First-principles data

orthorhombic Mn3Co5 in Pmm2 was studied in rev-vdW-DF2 (remark: doubtful), where its magnetic moment equals 0.49 μB/atom. Within r2SCAN meta-GGA, an Ir atom occupying a Pb lattice site in orthorhombic PbO2 in Pnma (1 in every 8 substituted) is found to have a substitutional energy of 0.37 eV. orthorhombic Sr2Cu3S3O2 in Imm2 was studied in r2SCAN meta-GGA, where its E_f equals -1.17 eV atom⁻¹. Within rMS-RPBEl, orthorhombic CoSi (100) in Pnma (film thickness 5.3 Å) (remark: doubtful: it includes the strain energy of another functional's geometry) is found to have a specific surface energy of 2.68 J/m². A Zr atom occupying a Sc lattice site (site 3 of 3) in monoclinic ordered Sc0.375In0.375Al0.25N in C2 (1 in every 6 substituted) was studied in r2SCAN meta-GGA, where its lattice parameter along the a axis equals 6.415 Å, its b-axis lattice constant equals 12.88 Å, its c-axis lattice parameter equals 5.444 Å, its avg. dopant–NN distance (6 neighbors) equals 2.230 Å and its volume change per atom equals 1.253 %. Within DFT-LDA, orthorhombic ordered K0.5Na0.5C (010) in Pnma (film thickness 10.9 Å) is found to have a CBM depth below vacuum of 1.33 eV. tetragonal PuIn (110) in P4/mmm (film thickness 6.6 Å) was studied in r2SCAN meta-GGA, where its work function φ equals 3.19 eV. Within HSE06+D3(BJ), Be substituting for Te (6-fold site) in β-As2Te3 in R-3m (1 in 21) (remark: doubtful: it includes the strain energy of another functional's geometry) is found to have a substitutional energy of 2.57 eV. monoclinic Ir2Al8Ge (010) in C2/m (film thickness 7.1 Å) was studied in DFT (PBEsol), where its work function φ equals 4.36 eV. Within HSE06 hybrid DFT, orthorhombic LaNi3Zn2 (110) in Cmcm (film thickness 18.4 Å) is found to have an average DOS within approximately ±0.2 eV of the Fermi level of 0.376 states/eV per atom. Within DFT-LDA, La6Ga2NO in Fm-3m is found to have an average DOS within approximately ±0.4 eV of the Fermi level of 0.530 states/eV per atom. Within HISS, tetragonal Sc4Ru3Pd in P4/mmm is found to have an average DOS within approximately ±0.4 eV of the Fermi level of 0.390 states/eV per atom. Within vdW-DF2, a sheet of MgGe2I6 in C2/m (1 layer) is found to have a valence band maximum below the vacuum level of 5.90 eV. A Sn atom occupying a Mg lattice site in cubic MgTi3C in Pm-3m (1 in every 8 substituted) was studied in DFT (PBEsol), where its average DOS within approximately ±0.4 eV of the Fermi level equals 0.635 states/eV per atom. Within mBJ, sillimanite (Al2SiO5) is found to have a calculated largest energy gap near the Fermi level of 7.267 eV and a calculated energy gap between occupied and unoccupied states of 7.267 eV. In experiments on it, the band gap is 9.1 eV (single crystal, XPS valence edge plus core-level electron energy loss onset). An Ir atom occupying a W lattice site in cubic WAl12 in Im-3 (1 in every 4 substituted) was studied in optB88-vdW (remark: doubtful), where its average DOS within approximately ±0.4 eV of the Fermi level equals 0.296 states/eV per atom.